PET-OMat-S (machine-learned potential) gives Fe2Ru9Zn (P4/mmm) a volume of 13.4 Å³/atom.
r²SCAN gives ordered ZnS₀.₂₅Se₀.₇₅ (Pmm2, orthorhombic) a transverse speed of sound in a polycrystal of 2.500 km/s and an elastic Debye temperature of 297.1 K.
GGA-PBEsol predicts that CdIn2GeP4 (I-42m) has a hole mass (harmonic mean over directions) of 0.146 m_e.
WC predicts that BeTe (F-43m) (+2.4% uniaxial strain along [110]) has a mean electron mass of 0.36 m_e.
GGA-PBEsol gives La₂Rh₄FeSb₃ (P4̄m2, tetragonal) a calculated band gap of 0.00 eV.
PET-MAD-S 1.6+D3(BJ) (machine-learned potential) gives C₄H₄N₈ (P2₁/c, monoclinic) (at 1.5 GPa) a volume of 9.3 Å³/atom. When C4H4N8 (P21/c) at ambient pressure is measured, the volume is 10.18 Å³/atom (100 K, diffraction).
HISS predicts that GdCoPbSi2 (Aem2) (remark: doubtful: it includes the strain energy of another functional's geometry) has an energy relative to the I4mm order of -55.15 meV/atom.
HSE gives Tl₂Te₅ (C2/m, monoclinic) a calculated band gap of 0.00 eV.
r2SCAN+SOC predicts that Mo₃VS₈ (P6₃/mmc, hexagonal) has a calculated band gap of 0.00 eV.
rVV10 gives Cd8Te3Se5 (Cm) a calculated band gap of 0.29 eV.
GGA-PBEsol gives PuCo2 (Fd-3m) (remark: doubtful: the cell is unstable against strain in DFT) a shear modulus (Hill average) of 46.88 GPa, a Young's modulus (Hill average) of 125.6 GPa, an elastic constant C11 of 176.4 GPa, an elastic constant C12 of 107.2 GPa, an elastic constant C44 of 57.46 GPa and a Poisson's ratio (Hill average) of 0.339.
HSE gives Mo₂TiPtSe₈ (P2/m, monoclinic) (at 2 GPa) a calculated band gap of 0.00 eV.
mTASK gives Au9ZnGa2 (P4/mmm) a reflectance at 589 nm of 71.16 %, a refractive index at 589 nm of 1.345, an extinction coefficient at 589 nm of 3.628, a refractive index at 193 nm of 1.514 and an extinction coefficient at 193 nm of 1.591.
PBEsol+U predicts that Sr₂UZnO₆ (Fm3̄m, cubic) has a lowest optical phonon at the zone centre (negative if imaginary) of -182.2 cm⁻¹.
HSEsol gives Ti3Mo4 (I4/mmm) (-1.6% biaxial strain in the (001) plane) a calculated band gap of 0.00 eV.
LAK gives CoIrSi₄ (P4/mmm, tetragonal) an energy of formation of -0.32 eV/atom.
HSE06+D3(BJ) predicts that C₅H₄Br₂OS₂ (C2/c, monoclinic) (at 4 GPa) has a calculated band gap of 3.15 eV.
HSE predicts that Mn2NbVO8 (P2/m) has a largest spin moment on one atom of 3.242 μB.
r²SCAN gives ScTa₂In₃ (Cmmm, orthorhombic) a volume of 20.2 Å³/atom.
GGA-PBEsol gives Lu3NbO7 (Pnma) (on the lattice of La3NbO7) a mean distance from the Lu site to its first shell of neighbours of 2.459 Å.
r²SCAN predicts that CrRu₂ (C2/m, monoclinic) (-1.2% biaxial strain in the (001) plane) has a longest distance from Ru to its first shell of neighbours of 2.710 Å and a strain normal to the (001) plane of 0.974 %.
r2SCAN+rVV10 gives alpha-PbO (P4/nmm, tetragonal) (+4.5% shear strain between [100] and [001]) a mean electron mass of 0.33 m_e.
HSE03 predicts that Ni2CuAl5 (Imm2) has a density of states within about 0.2 eV of the Fermi level of 0.323 states/eV per atom.
mBEEF gives CSe2 (P-3m1) a calculated band gap of 0.00 eV.